Computed values

tetragonal Ge1 In3 Mg4 in P4/mmm; LDA (VWN) (remark: doubtful); density of states within about 0.2 eV of the Fermi energy 0.400 states/eV per atom
In2TaNbO8 in P2; r2SCAN meta-GGA; threshold energy for strong absorption (10 per micrometer) 4.377 eV; power reflection coefficient at 589 nm 14.79 %; real refractive index (589 nm) 2.250; absorption index k at 589 nm 0.000; real refractive index (193 nm) 2.117
CdSnN2 in I41/amd; r2SCAN meta-GGA; elastic constant C33 193.9 GPa; elastic constant C44 96.62 GPa; Hill-averaged Poisson ratio 0.286; polycrystalline longitudinal elastic wave velocity vl 5.614 km/s; vt (polycrystal) 3.075 km/s; elastic Debye temperature θD 434.2 K
rhombohedral As1 I1 Sr2 in R-3m; DFT (PBEsol); incompressibility 29 GPa
VRuMn2 in P4/mmm; DFT (PBEsol) (remark: not the ground state; without LO-TO splitting); highest-frequency Γ mode without LO–TO splitting 314 cm^-1
tetragonal Ge1 W1 in P4/nmm; SCAN; density of states within about 0.2 eV of the Fermi energy 0.189 states/eV per atom; average electron speed at the Fermi level 4.629 10⁵ m/s
rhombohedral perovskite potassium metaniobate; SCAN+rVV10; electron effective mass 0.75 m0
TlNa4Cl5 in Immm; vdW-DF-cx; lowest ω_opt(Γ) (< 0 if imaginary) 29.98 cm^-1
Pb2CdSn3S6 in C2/m; GAM (remark: doubtful: it includes the strain energy of another functional's geometry); E_form -0.30 eV atom⁻¹
monoclinic C3 Cu1 S6 Ta6 in C2/m; r2SCAN meta-GGA; theoretical bandgap energy 0.00 eV
orthorhombic VO2 (vanadium(IV) oxide) in Fmm2; DFT-LDA (remark: doubtful: the cell isn't fully relaxed); volume per atom 9.8 Å³ per atom; vs observed: VO2 (P21/c): volume 9.84 Å³/atom (diffraction)
rhombohedral Al1 Cd1 P1 Te1 in R3m; r2SCAN meta-GGA; E_form -0.46 eV atom⁻¹
tetragonal Cd2 Ga1 Li1 Te4 in I-42m, same cell size and shape as LiCd2InTe4; DFT (PBEsol); Voigt–Reuss–Hill shear modulus 13.55 GPa; Young's modulus (Voigt–Reuss–Hill average) 34.95 GPa; elastic constant C11 38.54 GPa; elastic constant C12 20.82 GPa; elastic constant C13 22.23 GPa
Ti2SnSi3C6 in P1; HSE06 hybrid DFT; E_form 0.44 eV atom⁻¹
monoclinic Mn1 Si1 Sn5 V2 in C2, +3.6% (001) biaxial strain, out-of-plane dimension fixed; DFT (PBEsol) (remark: doubtful); magnetic moment 0.13 Bohr magnetons per atom
cubic C1 Hg2 in Fm-3m; MN15-L; density of states within about 0.2 eV of the Fermi energy 0.294 states/eV per atom; average electron speed at the Fermi level 5.093 10⁵ m/s
ZrGeO4 in P21/c; HSEsol; theoretical smallest direct gap 4.217 eV
PbSrSTe in R3m; DD-r2SCANH+SOC; theoretical smallest direct gap 1.938 eV
orthorhombic Mo3 Pt5 in Pbam; HSE06 hybrid DFT; theoretical bandgap energy 0.00 eV
monoclinic C9H9ClO3 in P2_1, under 1 GPa; r2SCAN+D3(BJ); ΔV/V0 -6.794 %
monoclinic In1 N3 Si1 Zn1 in Cc, same cell size and shape as ZnInGeN3; HSE06 hybrid DFT; mean nearest-neighbour (NN) spacing 1.879 Å; avg. NN distance at the Si site (4 neighbors) 1.784 Å
monoclinic Cu1 Nb1 O3 in P2_1/c, (001) plane strained biaxially by +1%; r2SCAN meta-GGA; theoretical smallest direct gap 0.977 eV; vs observed: unstrained Cu1 Nb1 O3 (C2/m): smallest direct gap 2.09 eV (powder, diffuse reflectance)
orthorhombic Al2 Au1 In3 Sb6 in Pmm2; r2SCAN meta-GGA; ρ 5.706 g/cc; mean nearest-neighbour (NN) spacing 2.716 Å; unit cell dimension a 4.515 Å; b-axis length 13.57 Å; cell parameter along the c axis 6.300 Å; avg. NN distance at the Au site (4 neighbors) 2.674 Å
orthorhombic Bi2 Hf1 in Pnma; DFT (PBEsol); volume per atom 25.8 Å³ per atom